DFT results

* tantalum diarsenide in P6₄22: HSE06 (remark: without LO-TO splitting) highest-frequency Γ mode without LO–TO splitting 219 1/cm [expt.: TaAs2 (monoclinic, C2/m): highest zone-centre phonon = 286.3 cm⁻¹ (single crystal, 10 K, polarized Raman scattering)]
* magnesium hafnate in C2/m: SevenNet-0+D3(BJ) (machine-learned potential) (remark: without LO-TO splitting) highest-frequency Γ mode without LO–TO splitting 712 1/cm
* CuPd₂Mg₆ in P3̄m1: PBEsol (remark: without LO-TO splitting) highest-frequency Γ mode without LO–TO splitting 313 1/cm
* Ni₈Co in I4/mmm: EAM (force field) (remark: without LO-TO splitting) highest-frequency Γ mode without LO–TO splitting 275 1/cm
* AlScN₂ in P3m1, at p = 10 GPa: PBEsol (remark: without LO-TO splitting) highest-frequency Γ mode without LO–TO splitting 718 1/cm
* calcium monoaluminate in P2₁/m, biaxial ε_∥ = +1.6%, (001) plane: SevenNet-0 (machine-learned potential) (remark: without LO-TO splitting) highest-frequency Γ mode without LO–TO splitting 656 1/cm
* NbHfCo₄Si₄ in Cmmm, under uniaxial strain of +1.6% in the [100] direction: HSE06 (remark: without LO-TO splitting) highest-frequency Γ mode without LO–TO splitting 542 1/cm
* SnCa₆O₈ in Fm3̄m, at p = 1.5 GPa: r²SCAN (remark: without LO-TO splitting) highest-frequency Γ mode without LO–TO splitting 545 1/cm
* BaCu2As2 in P4/mmm: vdW-DF2 (remark: without LO-TO splitting) highest-frequency Γ mode without LO–TO splitting 168 1/cm
* Al₂ZnSc₃ in P4/mmm, biaxial ε_∥ = +1.5%, (110) plane: HSE06 (remark: without LO-TO splitting) highest-frequency Γ mode without LO–TO splitting 277 1/cm
* Mg₂Ca₆C in Fm3̄m: PET-OMAD-S (machine-learned potential) (remark: without LO-TO splitting) highest-frequency Γ mode without LO–TO splitting 391 1/cm
* GaSiSb in P3̄m1: r²SCAN (remark: without LO-TO splitting) highest-frequency Γ mode without LO–TO splitting 415 1/cm
* methane in C2/c: r²SCAN+D3(BJ) (remark: without LO-TO splitting) highest-frequency Γ mode without LO–TO splitting 3161 1/cm
* Be3ZnSeTe3 in Pm: HSE06 (remark: without LO-TO splitting) highest-frequency Γ mode without LO–TO splitting 525 1/cm
* BaLaZn4 in P6/mmm: PBEsol (remark: without LO-TO splitting) highest-frequency Γ mode without LO–TO splitting 158 1/cm
* Ta2Nb2CN in P3m1: PET-OMAD-S (machine-learned potential) (remark: without LO-TO splitting) highest-frequency Γ mode without LO–TO splitting 648 1/cm
* PtV₂ in Fmmm, constrained to the V₂Ni lattice: HISS (remark: without LO-TO splitting) highest-frequency Γ mode without LO–TO splitting 401 1/cm
* Al₃Cr₈B in P422: r²SCAN (remark: without LO-TO splitting) highest-frequency Γ mode without LO–TO splitting 651 1/cm
* Ga₂TiMg₅ in C222: r²SCAN (remark: without LO-TO splitting) highest-frequency Γ mode without LO–TO splitting 307 1/cm
* ZnAlPO in Pca21: r²SCAN (remark: without LO-TO splitting) highest-frequency Γ mode without LO–TO splitting 642 1/cm
* CaTiF6 in R-3: r²SCAN (remark: without LO-TO splitting) highest-frequency Γ mode without LO–TO splitting 654 1/cm
* GaRhSr in P4/nmm, biaxial ε_∥ = -1.5%, (001) plane: PBEsol (remark: without LO-TO splitting) highest-frequency Γ mode without LO–TO splitting 243 1/cm
* Ti₂SSe₃ in P3̄m1: rVV10 (remark: without LO-TO splitting) highest-frequency Γ mode without LO–TO splitting 337 1/cm
* AgMgSr in I4/mmm: PBEsol (remark: without LO-TO splitting) highest-frequency Γ mode without LO–TO splitting 231 1/cm
* Mg₂GeSiN₄ in I4̄: MACE-MPA-0+D3(BJ) (machine-learned potential) (remark: without LO-TO splitting) highest-frequency Γ mode without LO–TO splitting 803 1/cm
* SnBa₄SiO₈ in Pm: r²SCAN (remark: without LO-TO splitting) highest-frequency Γ mode without LO–TO splitting 879 1/cm
* Ga₃IrLa in I4mm: r²SCAN (remark: without LO-TO splitting) highest-frequency Γ mode without LO–TO splitting 226 1/cm
* GaInZn₄Sr₂Ge₂ in Amm2: PET-OMAD-S (machine-learned potential) (remark: without LO-TO splitting) highest-frequency Γ mode without LO–TO splitting 225 1/cm
* Lu₃MgO in Pm3̄m, biaxial ε_∥ = +3%, (111) plane: PET-OMAD-S (machine-learned potential) (remark: without LO-TO splitting) highest-frequency Γ mode without LO–TO splitting 320 1/cm
* SnMn₄Y₂Si₃ in Amm2: PET-OMat-S (machine-learned potential) (remark: without LO-TO splitting) highest-frequency Γ mode without LO–TO splitting 384 1/cm
* Sr2In2O5 in C2/m: r²SCAN (remark: without LO-TO splitting) highest-frequency Γ mode without LO–TO splitting 577 1/cm
* C₂H₃AgClN in P2₁/m, at p = 4.5 GPa: rVV10 (remark: without LO-TO splitting) highest-frequency Γ mode without LO–TO splitting 3046 1/cm